At the DFT-PBE level, trigonal Sn2C [P-3m1] shows a calculated density of 5.950 g/cm³, an average nearest-neighbour interatomic distance of 2.413 Å, a unit-cell edge length a of 3.632 Å, a lattice parameter c of 12.19 Å and an average distance from the Sn site to the atoms in its nearest-neighbour shell of 3.206 Å.

At the DFT-PBEsol level, cubic YPtBi [F-43m] shows a calculated density of 11.12 g/cm³, an average nearest-neighbour interatomic distance of 2.881 Å, a unit-cell edge length a of 6.653 Å and a mean distance between the platinum site and the 8 closest atoms of 2.881 Å. As measured, YPtBi (F-43m) has a = 6.65 Å (half-Heusler, powder X-ray diffraction).

According to DFT (LDA), WTa2 [P-3m1] has a calculated density of 18.33 g/cm³, an average nearest-neighbour interatomic distance of 2.760 Å, a unit-cell edge length a of 4.517 Å, a lattice parameter c of 2.798 Å and a mean distance between the tantalum site and the 8 closest atoms of 2.781 Å.

At the DFT-PBE level, cubic TiSi [Fm-3m] shows a calculated density of 3.822 g/cm³, an average nearest-neighbour interatomic distance of 2.546 Å, a unit-cell edge length a of 5.092 Å and a mean distance between the silicon site and the 6 closest atoms of 2.546 Å. In experiments on TiSi (Pnma), the density is 4.21 g/cm³ (X-ray).

According to DFT-PBEsol, zinc-blende HgO has a calculated density of 10.14 g/cm³, an average nearest-neighbour interatomic distance of 2.258 Å, a unit-cell edge length a of 5.216 Å and a mean distance between the mercury site and the 4 closest atoms of 2.258 Å. Experiment gives HgO (montroydite, orthorhombic, Pnma) a density of 11.1 g/cm³ (277 K).

According to DFT-PBE, trigonal InGaPBi [P3m1] has a calculated density of 5.954 g/cm³, an average nearest-neighbour interatomic distance of 2.625 Å, a unit-cell edge length a of 4.301 Å, a lattice parameter c of 7.389 Å and a mean distance between the bismuth site and the 4 closest atoms of 2.849 Å.

According to DFT-PBEsol, triclinic ordered Si0.5Ge0.5O2 [P1] has a calculated density of 2.879 g/cm³ and an average nearest-neighbour interatomic distance of 1.672 Å.

According to DFT-PBE, spinel CoRh2O4 ((001) plane strained biaxially by -1.5%) has a calculated density of 7.051 g/cm³, an average nearest-neighbour interatomic distance of 1.993 Å, a d_min(Co–first shell) of 1.967 Å, a maximum distance from Co to its first-shell neighbors of 1.967 Å and an out-of-plane strain ε⊥ for the (001) orientation of 1.664 %.